Simulation summary

formula  symmetry  system  method  remark  calculated band gap [eV]  observed
MgCuNaTe2  No. 115  -  DFT (PBE)  -  1.08  -
TaInAg2O5  No. 99  at 10 GPa  DFT (r2SCAN)  doubtful: the gap is so narrow that the bands may be crossed or inverted  0.03  -
cubic perovskite TiSrO3  -  -1% biaxial strain in the (110) plane  GW (G0W0 from PBE)  -  3.20  unstrained TiSrO3 (Pm-3m): band gap 3.2 eV (powder, photoelectrochemical photocurrent spectrum)
orthorhombic MgGeN2  Pna21  -3% biaxial strain in the (001) plane  DFT-LDA  -  3.16  MgGeN2 (Pna21): band gap 4.28 eV (film, optical transmittance)
GaIn2ScO6  No. 146  -2.4% uniaxial strain along [11-20]  hybrid DFT (HSE06)  -  4.27  -
InAgClBr  No. 38  -  LAK  -  1.72  -
wurtzite Si0.5Ge0.5  No. 186  -1.6% biaxial strain in the (0001) plane  DFT (PBE)  -  0.37  Si0.5Ge0.5 (alloy, amorphous): optical gap 1.45 eV (film, hydrogenated a-Si,Ge:H, about 50 at.% Ge, glow discharge, Tauc plot)
GeO2  No. 9  -0.75% biaxial strain in the (001) plane  HSE06@PBE  -  5.20  unstrained GeO2 (rutile, P42/mnm): band gap 4.68 eV
2H-CuInO2  P63/mmc  -  DFT-LDA  -  0.36  -
Lu6AuIn  Pm-3  -  DFT-LDA  -  0.00  -
YScAl2O6  I-42m  -  WC  -  3.02  -
PbHfO3  R3m  -  DFT (r2SCAN)  -  3.44  PbHfO3 (perovskite, Pbam): band gap 3.4 eV (optical measurement)
CrTeO6  No. 99  -  DFT (PBEsol)  -  0.00  -
Ga2PbSnP2As2  No. 8  -  DFT (PBEsol)  -  0.00  -
Li2SbNbO6  No. 148  +0.75% uniaxial strain along [0001]  DFT (PBE)  -  2.22  -
ordered Ta0.5Nb0.5O2  No. 65  -  PBEsol+U  -  0.00  -
ordered Hf0.2Zr0.8S2  No. 87  -  DFT (PBEsol)  -  0.00  -
rhombohedral Bi2Se3  R-3m  -  HSE06+D4  -  0.58  band gap 0.27 eV (tetradymite, 298 K)
Sr6N2BiAs  No. 225  on the lattice of Sr6N2BiSb  DFT (PBE)  -  0.28  -
ZrS2  -  sheet  HSE06@PBE  -  2.11  -
AgCaAs  No. 194  -  HSEsol  -  0.24  -
Hf2Zr3Ti3N8  P2/m  -  DFT (PBEsol)  -  0.00  -
ordered Sn0.5Si1.5GeC  No. 25  -0.75% uniaxial strain along [010]  TPSS  -  0.00  -
Sn2F3I  No. 63  -0.5% uniaxial strain along [100]  DFT (PBEsol)  -  2.12  -
ordered Sn0.25Ge0.75Se  No. 6  -  GW (G0W0 from PBE)  -  0.83  -
NiTiGe half-Heusler  -  -  PW91  -  0.68  -
GeSi3C3Sn  No. 156  +0.5% uniaxial strain along [1-100]  DFT (PBEsol)  -  0.00  -
MoN  No. 194  +1.5% shear strain between [11-20] and [1-100]  DFT (PBE)  -  0.00  unstrained MoN (phase not stated): band gap 0 eV (a metal, no gap)
Ga3P2As  P3m1  -  r2SCAN+D3(BJ)  -  1.67  -
W2Ta5C7  No. 166  +2.25% biaxial strain in the (0001) plane, other dimensions held  DFT (r2SCAN)  -  0.00  -
kyanite (Al2SiO5)  -  -  HSEsol  -  7.63  band gap 9.4 eV (kyanite, 300 K, normal-incidence specular reflectance)
ordered Ge1.5Si1.5N4  No. 146  -  HSE06@PBE  -  4.31  -